DFT results

Task: estimate the MACE-MPA-0 (machine-learned potential) result for Cr3Hf3C4 (space group P-3m1) (at 5 GPa).
Answer: volume 12.2 A^3/atom

Q: What does SevenNet-0 (machine-learned potential) give for Fe₂Co₃PtNi₆ (space group Pm)?
A: The volume is 11.3 A^3/atom.

Task: estimate the GFN1-xTB (tight binding) result for GeSi₂N₄ (space group Pm) ((001) biaxial strain, ε = -1%).
Answer: volume 11.7 A^3/atom

Q: What does PET-MAD-S 1.6 (machine-learned potential) give for ZrTi2N3 (space group Immm) (-1% uniaxial strain along [010])?
A: The volume is 10.4 A^3/atom.

In experiments on unstrained La4Ni3O8 (I4/mmm), the volume is 13.72 Å³/atom (diffraction).
Q: What does PBE give for La4Ni3O8 (space group I4/mmm) (-1% biaxial strain in the (001) plane)?
A: The volume is 13.6 A^3/atom.

Task: estimate the SevenNet-l3i5 (machine-learned potential) result for ordered Sn₀.₅Si₀.₅C (space group P3m1) (P3m1 ordering, 12% unlike pairs).
Answer: volume 13.3 A^3/atom

Task: estimate the r2SCAN result for SrAl₄ (space group I4/mmm) ((100) biaxial strain, ε = +0.8%).
Answer: volume 22.4 A^3/atom

Q: What does rev-vdW-DF2 give for GeSc2Te4 (space group I-4m2)?
A: The volume is 29.2 A^3/atom.

Task: estimate the PBE+D4 result for AuBiO₂ (space group P4mm).
Answer: volume 15.6 A^3/atom

As measured, AuSe (P63/mmc) has a volume of 19.81 Å³/atom (diffraction).
Task: estimate the PBE+D3(BJ) result for gold monoselenide (space group P6₃/mmc).
Answer: volume 20.9 A^3/atom

Task: estimate the LDA result for CdZn4Te5 (space group I-4m2) (+1% biaxial strain in the (001) plane).
Answer: volume 29.1 A^3/atom

Experimentally, OsAs2 (Pnnm) has a volume of 16.66 Å³/atom (298 K, diffraction).
Q: What does PBE give for omeiite (OsAs₂)?
A: The volume is 17.4 A^3/atom.

Experimentally, NaFeO2 (Pna21) has a volume of 13.60 Å³/atom (diffraction).
Task: estimate the PBEsol result for γ-sodium ferrite (initialized in the P212121 phase) (remark: not the ground state).
Answer: volume 14.0 A^3/atom

Q: What does PET-OMat-S (machine-learned potential) give for ordered Ga₀.₂Al₀.₈As (space group R3m)?
A: The volume is 23.6 A^3/atom.

Q: What does PET-OMat-S (machine-learned potential) give for MgSnSTe (space group P4/mmm) (at a pressure of 0.5 GPa)?
A: The volume is 25.8 A^3/atom.

Q: What does PET-OMat-S (machine-learned potential) give for GaAlN2 (space group P3m1) (P3m1 order with 50% unlike pairs)?
A: The volume is 11.2 A^3/atom.

Q: What does rVV10 give for VPbAs₂Cl₂ (space group P2/m) (at a pressure of 0.5 GPa)?
A: The volume is 23.1 A^3/atom.

Q: What does PET-OMat-S (machine-learned potential) give for Fe₆GaSn (space group P-6m2) (at a pressure of 5 GPa)?
A: The volume is 12.5 A^3/atom.

Task: estimate the RPBE+D3 result for CuPt-ordered In₀.₅Ga₀.₅P.
Answer: volume 23.5 A^3/atom

In experiments on unstrained LaSc3B4O12 (Cc), the volume is 11.10 Å³/atom (diffraction).
Task: estimate the PBEsol result for beta-LaSc₃B₄O₁₂ (space group R32) (-1% strain applied along the [1-100] axis).
Answer: volume 11.0 A^3/atom

In the lab, V2O5 (Pmmn) shows a volume of 12.91 Å³/atom (diffraction).
Task: estimate the CHGNet 0.3.0 (machine-learned potential) result for vanadium pentoxide (space group I4/mmm).
Answer: volume 15.9 A^3/atom

In experiments on PbF4 (I4/mmm), the volume is 14.48 Å³/atom (diffraction).
Q: What does PBE+D3(BJ) give for PbF4 (space group I4/mmm)?
A: The volume is 15.4 A^3/atom.

Q: What does PBEsol give for Nb₃Al₅ (space group Pmmm) ((001) biaxial strain, ε = -0.75%)?
A: The volume is 15.9 A^3/atom.

Q: What does PET-MAD-S 1.6+D3(BJ) (machine-learned potential) give for GeSSe (space group P3m1) (+1% strain applied along the [1-100] axis)?
A: The volume is 21.2 A^3/atom.

Q: What does r2SCAN give for Ba2TiZrO6 (space group P4/mmm)?
A: The volume is 13.8 A^3/atom.

In the lab, YTaO4 (P2/c) shows a volume of 12.25 Å³/atom (diffraction).
Q: What does PBE give for M'-yttrium tantalate?
A: The volume is 12.5 A^3/atom.

In the lab, unstrained ZrO2 (P21/c) shows a volume of 11.72 Å³/atom (diffraction).
Task: estimate the rigid-ion Morse (force field) result for anatase-type ZrO2 (space group I41/amd) (+3% uniaxial strain along [001]).
Answer: volume 14.5 A^3/atom

Task: estimate the PBE result for ordered InSb₀.₇₅P₀.₂₅ (space group P-43m).
Answer: volume 33.8 A^3/atom

Q: What does r2SCAN give for HfGe3O8 (space group Cmmm) (-2.4% biaxial strain in the (001) plane)?
A: The volume is 9.8 A^3/atom.

Measurements on Si2N2O (Cmc21) find a volume of 11.82 Å³/atom (diffraction).
Q: What does MACE-MPA-0 (machine-learned potential) give for disilicon dinitride oxide (space group Cmc2₁)?
A: The volume is 12.2 A^3/atom.

Task: estimate the PBE result for EuSrO2 (space group P2/m).
Answer: volume 16.9 A^3/atom

In experiments on unstrained AgBiSe2 (R-3m), the volume is 24.77 Å³/atom (diffraction).
Task: estimate the SevenNet-0 (machine-learned potential) result for rhombohedral silver bismuth selenide ((11-20) biaxial strain, ε = -2.4%).
Answer: volume 24.8 A^3/atom